Calculated properties

Mg3P2 in #12 (-0.8% biaxial strain in the (001) plane) was studied in PBEsol, where its computed band gap E_g equals 1.30 eV. In the lab, unstrained Mg3P2 (Ia-3) shows a band gap of 1.6 eV (approximate value).
Within rMGGAC, AlAsSiS in #156 (-0.5% biaxial strain in the (0001) plane) is found to have a photon energy at which the absorption coefficient reaches 10 μm⁻¹ of 3.193 eV, a reflectance at 589 nm of 22.56 %, a refractive index at 589 nm of 2.809, an extinction coefficient k at 589 nm of 0.000, a refractive index at 193 nm of 2.099 and an extinction coefficient k at 193 nm of 1.770.
ordered In0.75Ga0.25N in #121 was studied in PBEsol, where its K_0 equals 146 GPa.
La3Ag2NiGa2Sn in #46 was studied in HSE06 (remark: doubtful: it includes the strain energy of another functional's geometry), where its E_f equals -0.54 eV/atom.
Within r2SCAN, MoIrCo3Ni3 in #115 is found to have a density of states N(E) averaged over approximately E_F ± 0.2 eV of 1.031 states/eV per atom, a spin polarization P close to the Fermi level of -0.49 % and a largest local magnetic moment (spin contribution) of 1.810 μ_B.
Fr3KBrCl3 in Amm2 was studied in PBEsol, where its photon energy at which the absorption coefficient reaches 10 μm⁻¹ equals 5.207 eV, its reflectance at 589 nm equals 7.334 %, its refractive index at 589 nm equals 1.743, its extinction coefficient k at 589 nm equals 0.000, its refractive index at 193 nm equals 2.097 and its extinction coefficient k at 193 nm equals 0.462.
Y3MoSe6 in #148 was studied in SOGGA (remark: doubtful), where its largest local magnetic moment (spin contribution) equals 1.859 μ_B.
Sc4TeS2 in #63 (+1.5% biaxial strain in the (010) plane) was studied in r2SCAN, where its density of states N(E) averaged over approximately E_F ± 0.4 eV equals 0.584 states/eV per atom, its elastic strain energy equals 3.189 meV per atom and its average in-plane stress (tensile positive) equals 1.641 GPa.
CdGd3O in R-3m (-3% uniaxial strain along [0001]) was studied in HISS, where its computed band gap E_g equals 0.00 eV.
Within r2SCAN+rVV10, W2Sn3SSe9 in #156 is found to have a density of states N(E) averaged over approximately E_F ± 0.4 eV of 0.261 states/eV per atom.
Within rev-vdW-DF2, Zr3SnSe6Te2 in #1 (at 2 GPa) is found to have a density of states N(E) averaged over approximately E_F ± 0.4 eV of 0.300 states/eV per atom.
Within HSE06, Li2V2SeTe3 in P3m1 (at 4 GPa) is found to have a computed band gap E_g of 0.40 eV.
Within r2SCAN, Cr8Co in #139 is found to have a net magnetic moment μ of 0.36 Bohr magnetons per atom.
Within EAM (force field), Ni2AgAl4 in R3m (remark: doubtful: it relaxed to a cell whose proportions differ from the given one's by over 8%) is found to have an average volume per atom of 15.3 A^3/atom.
Within LDA, FeIr2 in #164 (spins parallel) is found to have a net magnetic moment μ of 0.61 Bohr magnetons per atom.
Cs3Au2I in #12 (C2/m order) was studied in HSE06, where its relative energy vs. Immm ordering equals -0.552 meV per atom.
bcc Fe in #229 (-2.4% uniaxial strain along [111], other dimensions held) was studied in LDA, where its density of states N(E) averaged over approximately E_F ± 0.2 eV equals 0.985 states/eV per atom, its mean carrier speed at the Fermi energy equals 4.311 10⁵ m/s, its spin polarization P close to the Fermi level equals 33.15 %, its largest local magnetic moment (spin contribution) equals 1.981 μ_B, its spin-orbit-induced magnetic anisotropy energy (positive for an easy axis) equals -0.013 meV per atom and its magnetocrystalline anisotropy energy density (positive for an easy axis) equals -0.199 MJ/m³. Experimentally, unstrained Fe (bcc, Im-3m) has an ordered moment of 2.22 μB (for Fe, polarised neutron diffraction) and a magnetic anisotropy constant of 0.0481 MJ/m³ (298 K, K1).
Ca3Mg in Cmcm (+1.5% uniaxial strain along [001], other dimensions held) was studied in r2SCAN, where its density of states N(E) averaged over approximately E_F ± 0.2 eV equals 1.111 states/eV per atom and its σ (uniaxial, tension positive) equals 0.445 GPa.
CS2 in Pnma was studied in PBEsol, where its orientationally averaged effective hole mass (harmonic average) equals 1.592 m₀.
CaY2ZrO6 in R3 was studied in HSE06, where its computed band gap E_g equals 6.29 eV.
Within PBEsol, ordered CaAuAs0.5Sb0.5 in #156 (+2% biaxial strain in the (0001) plane) is found to have a computed band gap E_g of 0.00 eV.
Within PET-OMat-S (machine-learned potential), CrTi2HfN4 in Cmmm (-0.5% uniaxial strain along [010]) is found to have an average volume per atom of 9.9 A^3/atom.
Within BLYP, AlB2N2Sb in P3m1 is found to have an E_f of 0.07 eV/atom.
Within r2SCAN, WO3 in #113 (+0.5% biaxial strain in the (110) plane) (remark: doubtful) is found to have a m_e* of 0.36 m₀. Experimentally, unstrained WO3 (P21/c) has an electron mass of 0.9 m_e (298 K, approximate value).
Within PBEsol, Ru2FeNiAl4 in #99 is found to have an E_f of -0.58 eV/atom.
Cs3MoO3H3 in #146 (-1% uniaxial strain along [1-100]) was studied in HSE06, where its computed lowest direct band-gap energy E_dir equals 4.165 eV, its elastic strain energy equals 0.235 meV per atom and its σ (uniaxial, tension positive) equals -0.291 GPa.
Within HSE06+D3, GeF4 in #217 (at 1 GPa) (remark: doubtful: two programs disagree under rev-vdW-DF2) is found to have a lattice parameter a of 5.310 Å, an average nearest-neighbour interatomic distance of 1.689 Å, a distance from germanium to the closest atom in its first coordination shell of 1.689 Å, a longest center-to-vertex distance in the Ge coordination polyhedron of 1.689 Å and a relative change in volume ΔV/V_0 of -8.817 %. Experimentally, GeF4 (cubic, I-43m) at ambient pressure has a = 5.485 Å (213 K).
Within M06-SX, Cd2ScPd3 in #123 is found to have a computed band gap E_g of 0.00 eV.
C2H6Cl5TaTe in #36 was studied in r2SCAN+D3(BJ), where its average volume per atom equals 17.5 A^3/atom. As measured, it has a volume of 17.25 Å³/atom (100 K, diffraction).
Pd3In2Sn3 in R-3m was studied in HISS (remark: without LO-TO splitting), where its maximum zone-center phonon frequency (no LO-TO splitting) equals 238 1/cm.
Within SevenNet-l3i5 (machine-learned potential), ZrMo3S2Te6 in #156 (remark: doubtful: it includes the strain energy of another functional's geometry) is found to have an E_f of -0.45 eV/atom.
KLaHfTiO6 in F-43m was studied in QSGW, where its computed lowest direct band-gap energy E_dir equals 4.934 eV.